Within GFN1-xTB (tight binding), Ga4As3Sb in Cm (+1% biaxial strain in the (001) plane) is found to have an E_strained − E_unstrained of 1.441 meV/atom and a mean in-plane stress σ_∥ (positive = tensile) of 0.882 GPa.
Within PBEsol, SnSrLi2S4 in No. 121 (remark: doubtful) is found to have an effective mass of electrons of 0.67 m₀.
Within PBE, AuNi in No. 166 (-2% equibiaxial strain in (0001)) is found to have an electronic density of states near the Fermi level (within about 0.2 eV) of 1.222 states/eV per atom, a Fermi velocity averaged over the Fermi surface of 2.980 10⁵ m/s, a spin polarization near E_F of -65.09 %, a max. atomic spin moment m_s of 0.422 μB, an E_strained − E_unstrained of 9.610 meV/atom and a mean in-plane stress σ_∥ (positive = tensile) of -5.776 GPa.
Within PBE+D3(BJ), SbNbS4 in No. 187 is found to have a length of lattice vector a of 3.420 Å, a c-axis length of 11.98 Å, a calculated density of 4.691 g cm⁻³, an avg. NN distance r_NN of 2.562 Å, a distance from niobium to the closest atom in its first coordination shell of 2.495 Å and a maximum first-shell bond length around niobium of 2.495 Å.
Within PBEsol, PbSi4C5 in I-4 is found to have a calculated density of 5.465 g cm⁻³, an avg. NN distance r_NN of 1.922 Å, a length of lattice vector a of 7.132 Å, a c-axis length of 4.536 Å and a ⟨d_NN⟩ (Pb site, 4-fold coordination) of 2.223 Å.
KLaHfZrO6 in I-4 was studied in PBE (remark: without LO-TO splitting), where its top zone-centre optical mode equals 774 cm⁻¹.
Within PBE+D3(BJ), MoWS2Se2 in No. 156 (+2% equibiaxial strain in (0001)) is found to have an E_strained − E_unstrained of 11.23 meV/atom and a mean in-plane stress σ_∥ (positive = tensile) of 4.809 GPa.
Within PBE, InTaO4 in Cmmm is found to have a length of lattice vector a of 6.833 Å, a b lattice parameter of 7.097 Å, a c-axis length of 3.166 Å, a calculated density of 7.783 g cm⁻³, an avg. NN distance r_NN of 2.023 Å and a distance from indium to the closest atom in its first coordination shell of 2.140 Å.
Within revPBE+D3(BJ), ordered AlP0.8Sb0.2 in No. 44 is found to have an effective mass of electrons of 0.34 m₀.
Within PBE, O3-CrKS2 (in the ferromagnetic phase) is found to have a magnetization M of 0.75 μB per atom.
Within rev-vdW-DF2, NbW2ReS8 in Pmm2 is found to have a computed E_gap of 0.66 eV.
GeSi2C2Sn in No. 156 was studied in rSCAN, where its electronic density of states near the Fermi level (within about 0.2 eV) equals 0.278 states/eV per atom.
Within PBEsol, ordered Ga0.5Al1.5O3 in No. 148 (+2% equibiaxial strain in (0001)) is found to have a computed minimum direct energy gap of 4.491 eV. As measured, Ga0.5Al1.5O3 (alloy, R-3c) has a band gap of 7.88 eV (film, XPS energy-loss onset).
CSn3O8 in R3m was studied in PBE, where its effective mass of electrons equals 0.34 m₀.
Within rev-vdW-DF2, MoTiSTe3 in No. 156 (uniaxially strained by -0.75% along [0001]) is found to have a length of lattice vector a of 3.547 Å, a c-axis length of 13.40 Å, a calculated density of 6.354 g cm⁻³, an avg. NN distance r_NN of 2.646 Å, a distance from sulfur to the closest atom in its first coordination shell of 2.420 Å and a maximum first-shell bond length around sulfur of 2.420 Å.
Within LDA, zinc-blende SnS (remark: doubtful: the gap is so narrow that the bands may be crossed or inverted) is found to have a computed minimum direct energy gap of 0.638 eV. Experiment gives SnS (α, orthorhombic) a smallest direct gap of 1.3 eV.